Simulation summary

Compound & Space group & Case & Theory & Remark & Result & measured \\
\hline
HfTe & P-6m2 & (11-20) surface, 7.4 Å film & HSE & doubtful: the gap is so narrow that the bands may be crossed or inverted & calculated lowest direct band-gap energy E$_{dir}$ 0.106 eV & - \\
Ca$_2$Ga$_2$O$_5$ & Ima2, orthorhombic & $\mathrm{Zr_{Ga}}$ center (4-fold site), 1 in 8 & GGA-PBEsol & - & calculated largest eigenvalue gap in the neighborhood of the Fermi level 2.152 eV; calculated HOMO-LUMO gap 0.000 eV & - \\
triclinic magnesium pyrovanadate & - & $\mathrm{As_{O}}$ center (site 2 of 7), 3.57% As & revM11 & - & calculated HOMO-LUMO gap 7.367 eV; total spin magnetic moment of the cell 3 μB; maximum spin magnetic moment on a single atom 1.102 μB & - \\
(10$\bar{1}$0)-oriented Ti$_3$Ir$_2$In$_3$ surface & P$\bar{6}$2m, hexagonal & 12.6 Å film & r²SCAN+SOC & doubtful: it includes the strain energy of another functional's geometry & surface energy γ 1.87 J/m2 & - \\
CV$_2$ & P$\bar{3}$m1, trigonal & $\mathrm{Zr_{V}}$ center, 1 in 18 & HSE & - & density of states within about 0.4 eV of the Fermi energy 0.366 states/eV per atom & - \\
Cs$_4$IrS$_2$O$_2$ & P$\bar{1}$, triclinic & - & LDA & doubtful: it includes the strain energy of another functional's geometry & enthalpy of formation -1.31 eV atom⁻¹ & - \\
BeSiSb2 & I-42d & (110) surface, 10.2 Å film & LDA & doubtful: it includes the strain energy of another functional's geometry & surface energy γ 0.99 J/m2 & - \\
In$_3$Te$_4$ & R$\bar{3}$m, rhombohedral & - & HSE06+D3(BJ) & - & density of states within about 0.4 eV of the Fermi energy 0.194 states/eV per atom & - \\
W$_2$VSnS$_8$ & Imm2, orthorhombic & neutral $\mathrm{Va_{S}}$ center (site 4 of 4), 24-atom cell, from the pure elements & r²SCAN & doubtful: it includes the strain energy of another functional's geometry & defect formation enthalpy ΔH$_f$ -0.60 eV & - \\
1T-vanadium(IV) sulfide & - & $\mathrm{Te_{V}}$ center, 1 in 9 & PBEsol+DMFT & - & maximum dynamically screened moment of a d shell in the paramagnetic state 0.485 μB; highest instantaneous on-site magnetic moment of the d electrons 1.914 μB & - \\
La$_6$Co$_2$N & C2/m, monoclinic & - & GGA-PBEsol & - & density of states within about 0.2 eV of the Fermi energy 1.057 states/eV per atom & - \\
(1 1 0)-oriented post-perovskite calcium metastannate surface & - & 12.0 Å film & optB86b-vdW & - & conduction band minimum below the vacuum level 4.04 eV & - \\
(0 1 0)-oriented In$_2$Te surface & Cmcm, orthorhombic & 6.5 Å film & GGA-PBEsol & - & density of states within about 0.2 eV of the Fermi energy 0.357 states/eV per atom & - \\
K2SBrCl5 & I4mm & - & r²SCAN & - & electron effective mass 0.48 m₀ & - \\
Cd$_3$Zn$_2$SeTe$_4$ & Cm, monoclinic & - & PBEsol+D3(BJ) & - & calculated energy band gap 0.49 eV & - \\
FePdTe$_4$ & P2/m, monoclinic & - & GGA-PBEsol & - & density of states within about 0.4 eV of the Fermi energy 0.718 states/eV per atom; degree of spin polarisation around E$_F$ -25.51 %; maximum spin magnetic moment on a single atom 0.618 μB & - \\
(1 0 1)-oriented Ti$_5$AlSb$_2$ surface & I4/mcm, tetragonal & 11.5 Å film & HSE & doubtful: it includes the strain energy of another functional's geometry & surface energy γ 1.71 J/m2 & - \\
Ru2Co3 & - & (100) film, about 11 Å thick ({211} on the underlying cubic axes), with Cu for the outermost Ru & GGA-PBEsol & doubtful & E$_{vac}$ − E$_F$ 4.78 eV & - \\
Sc8Fe2In3Ga3 & I4/mmm & - & r²SCAN & - & calculated density 5.581 g/cm^3; mean NN distance 2.887 angstrom; lattice parameter a 4.608 angstrom; c-axis lattice parameter 28.72 angstrom; Ga–neighbour distance averaged over the 14 closest atoms 3.165 angstrom; In–neighbour distance averaged over the 14 closest atoms 3.164 angstrom & - \\
LaTi$_2$Ga$_4$ & I4/mmm, tetragonal & - & GGA-PBEsol & - & mean atomic volume 18.1 Å³ per atom & - \\
Mg$_2$In$_9$Ga & P4/mmm, tetragonal & - & PET-OMAD-S (machine-learned potential) & - & B$_0$ 43 GPa & - \\
C54 titanium disilicide & - & $\mathrm{Cr_{Si}}$ center, 1 in 24 & r²SCAN & - & substitutional energy 1.91 eV & - \\
CaMg$_5$Sc$_4$ & P4/mmm, tetragonal & neutral $\mathrm{Sc_{Mg}}$ center (site 1 of 3), 40-atom cell, from the pure elements & LDA & doubtful: it includes the strain energy of another functional's geometry & defect formation enthalpy ΔH$_f$ 0.46 eV & - \\
Cl6 Li2 Rb1 Y1 & No. 148 & - & HSE & - & enthalpy of formation -2.23 eV atom⁻¹ & - \\
Co$_2$FeSi & Pm$\bar{3}$m, cubic & - & PET-OMat-S (machine-learned potential) & - & enthalpy of formation -0.32 eV atom⁻¹ & Co2FeSi (Fm-3m): formation enthalpy = -154 kJ/mol (powder, 298 K, high-temperature direct synthesis calorimetry) \\
Ti$_3$Mo$_2$Pt & P4/mmm, tetragonal & - & GGA-PBEsol & - & density of states within about 0.4 eV of the Fermi energy 0.957 states/eV per atom & - \\
Sr$_6$SeTe$_5$ & C2/m, monoclinic & - & HSE12s & - & calculated energy band gap 2.49 eV & - \\
(11$\bar{2}$0)-oriented FeCo$_2$ surface & P$\bar{3}$m1, trigonal & 7.9 Å film & PET-OMat-S (machine-learned potential) & - & surface energy γ 2.25 J/m2 & - \\
Hf3Ge2 & P4/mbm & Mo substituting for Ge, 1 in 12 & r²SCAN+rVV10 & doubtful: it includes the strain energy of another functional's geometry & substitutional energy 3.18 eV & - \\
Sc$_2$Hf$_2$N$_3$ & P$\bar{1}$, triclinic & neutral $\mathrm{C_{i}}$ center, 28-atom cell & r²SCAN+D3(BJ) & - & density of states within about 0.4 eV of the Fermi energy 0.273 states/eV per atom & - \\
NaBa$_3$Ru$_2$O$_9$ & P$\bar{3}$m1, trigonal & $\mathrm{Ca_{Ba}}$ center (site 1 of 2), 1 in 6 & GGA-PBEsol & - & substitutional energy 0.60 eV & - \\
(1 0 0)-oriented VNi surface & P4/nmm, tetragonal & 8.8 Å film & MVS & - & calculated energy band gap 0.00 eV & - \\